Computed values

Crystal	Space group	Case	Functional	Remark	Result	experimental value
monoclinic Mo₅WN₆	C2/m, monoclinic	-	PET-OMat-S (machine-learned potential)	-	volume 10.1 Å³ per atom	-
rhombohedral ordered ZnS₀.₅Se₀.₅	R3m, rhombohedral	at a pressure of 2 GPa	SevenNet-l3i5+D3(BJ) (machine-learned potential)	-	volume 20.6 Å³ per atom	-
ordered W₀.₅Mo₀.₅S₂	-	sheet	GFN1-xTB (tight binding)	without LO-TO splitting	highest zone-center phonon 433 cm⁻¹	-
w-boron nitride	-	uniaxial [11̄00] strain of +2%, laterally clamped	DFT-LDA	-	static dielectric constant 6.8	unstrained BN (cubic): static permittivity 7.1 (polycrystal, 298 K, hot-pressed compact of crystallites, infrared reflectivity oscillator analysis)
monoclinic V₂Rb₂O₃F₂	C2/m, monoclinic	-	PBE+U	-	lattice constant a 12.25 Å; lattice constant b 8.760 Å; lattice constant c 6.774 Å; β of the conventional cell 92.20 °	-
trigonal ZnCd₅S₃Se₃	P3m1, trigonal	+1% biaxial strain in (0001), no Poisson relaxation	DFT-LDA	-	calculated smallest direct gap 0.534 eV	-
C15 Zn₂Zr	-	at a pressure of 6 GPa	r2SCAN meta-GGA	-	density of states within about 0.2 eV of the Fermi level 1.212 states/eV per atom; melting point 1652 K	Zn2Zr (Fd-3m) at ambient pressure: melting point 1453 K (quoted from phase-diagram compilations)
tetragonal Ga₂CdGeN₄	I4̄, tetragonal	ε_biax = +1.5% in the (001) plane	DFT (PBEsol)	-	hole mass (harmonic mean over directions) 0.287 m_e; energy relative to the unstrained cell 3.602 meV/atom; mean in-plane stress, positive in tension 3.187 GPa	-
Li3Ag3I5Br	P3m1	-	DFT (PBEsol)	-	density 5.715 g/cm³; mean distance to the nearest neighbour 2.940 Å; lattice constant a 4.188 Å; lattice constant c 20.26 Å; mean distance from the I site to its 6 nearest neighbours 2.962 Å	-
trigonal AlGaIn₂O₄	P3̄1m, trigonal	-1.5% biaxial strain in (0001), no Poisson relaxation	DFT (PBE)	-	mean distance to the nearest neighbour 2.031 Å; shortest distance from In to its first shell of neighbours 2.281 Å; longest distance from In to its first shell of neighbours 2.284 Å	-
rhombohedral ordered Sn₀.₇₅Si₀.₂₅O₂	R3̄, rhombohedral	-	DFT (PBEsol)	-	volume 10.1 Å³ per atom	-
SrAg4PbO4	C2	-1.5% biaxial strain in the (010) plane	DFT (PBE)	-	lattice constant a 8.793 Å; lattice constant b 9.212 Å; lattice constant c 6.316 Å; density 6.910 g/cm³; mean distance to the nearest neighbour 2.131 Å; shortest distance from Ag to its first shell of neighbours 2.070 Å	-
trigonal VWHfC₃	P3̄m1, trigonal	at a pressure of 15 GPa	DFT (PBE)	-	volume 10.1 Å³ per atom	-
tetragonal IrNiRuTi	P4mm, tetragonal	-	PET-OMat-S (machine-learned potential)	-	formation energy -0.20 eV per atom	-
In3GaSbAs3	Pm	-	PET-OMAD-S (machine-learned potential)	-	bulk modulus 50 GPa	-
rhombohedral GaSc₃O₆	R3, rhombohedral	at a pressure of 8 GPa	GLLB-SC	-	calculated smallest direct gap 7.958 eV	-